First-principles data

TiTaNb₂N₄ [#123] (pressurized to 3 GPa) was studied in GGA-PBE, where its atomic volume equals 10.5 A^3/atom.

Within r²SCAN, AuIn2Sn2Sb [R3m] (+2.4% biaxial strain in the (0001) plane) is found to have an atomic volume of 28.3 A^3/atom.

ZrHfSe₄ [#59] was studied in LDA, where its atomic volume equals 22.6 A^3/atom.

TaWS₂Se₂ [#156] (pressurized to 6 GPa) was studied in LDA, where its atomic volume equals 17.3 A^3/atom.

Within LDA, InGaSe₂ [#187] is found to have an atomic volume of 26.0 A^3/atom.

Within r²SCAN+D3(BJ), Zr₃STe₅ [#156] is found to have an atomic volume of 29.4 A^3/atom.

Within PET-OMAD-S (machine-learned potential), alpha-Zr [P63/mmc] (+1% uniaxial strain along [0001]) is found to have an atomic volume of 22.5 A^3/atom. When unstrained Zr (P63/mmc) is measured, the volume is 23.28 Å³/atom (diffraction).

Within PET-OMat-S (machine-learned potential), orthorhombic cobalt diselenide [#58] is found to have an atomic volume of 17.3 A^3/atom. Experimentally, CoSe2 (Pa-3) has a volume of 16.76 Å³/atom (diffraction).

fergusonite lanthanum niobate ((001)-plane biaxial strain: +1.5%) was studied in GGA-PBEsol, where its atomic volume equals 13.8 A^3/atom. Experimentally, unstrained LaNbO4 (C2/c) has a volume of 13.95 Å³/atom (diffraction).

Within SevenNet-0 (machine-learned potential), ZrCoAs [#111] is found to have an atomic volume of 17.3 A^3/atom.

Within GGA-PBEsol, GdRu₂Pb₂ [#139] is found to have an atomic volume of 22.4 A^3/atom.

Within GGA-PBE, ZrMn4In8 [I4/mmm] is found to have an atomic volume of 20.2 A^3/atom.